## hexagonal-diamond germanium (space group P63/mmc)
PBEsol results
c44: 38.53 GPa
Poisson's ratio (Voigt–Reuss–Hill average): 0.210
estimated Vickers hardness (empirical correlation): 7.119 GPa
polycrystalline longitudinal elastic wave velocity v_l: 4.928 km s⁻¹
v_t (polycrystal): 2.985 km s⁻¹
elastic Debye temperature θ_D: 346.4 K
measured: Ge (Fd-3m): Poisson's ratio = 0.27 (298 K), longitudinal speed of sound = 5.41 km/s, transverse speed of sound = 3.26 km/s; Ge (diamond structure, Fd-3m): Debye temperature = 370 K (approximate value); Ge (diamond, Fd-3m): Knoop hardness = 7.85 GPa (298 K)

## CaMg2Sb2 (space group P-3m1)
PBE results
mean atomic volume: 28.9 Å3/atom
measured: volume = 28.51 Å³/atom (diffraction)

## SiCO4 (space group C2), at 5 GPa
PBEsol results
remark: doubtful
hole eff. mass (directional harmonic avg.): 6.022 m₀

## γ-copper monochloride, starting from the zincblende phase
LDA results
remark: doubtful: it includes the strain energy of another functional's geometry
energy relative to wurtzite: -0.33 meV/atom

## ordered Hf0.5Zr0.5O2 (space group P-4m2), -0.8% biaxial strain parallel to (001)
PBEsol results
lowest ω_opt(Γ) (< 0 if imaginary): 112.2 1/cm
ε_∞ (isotropic average): 5.359

## CoGa4 (space group Im-3m)
MACE-MPA-0 (machine-learned potential) results
bulk modulus B_0: 88 GPa

## KSrCO3F (space group P-6m2)
r2SCAN results
calculated min. direct gap: 4.723 eV
measured: optical gap = 6.36 eV (single crystal, UV transmission cut-off wavelength)

## Pb3HfZr2O9 (space group Cmmm)
PBEsol results
mean atomic volume: 14.1 Å3/atom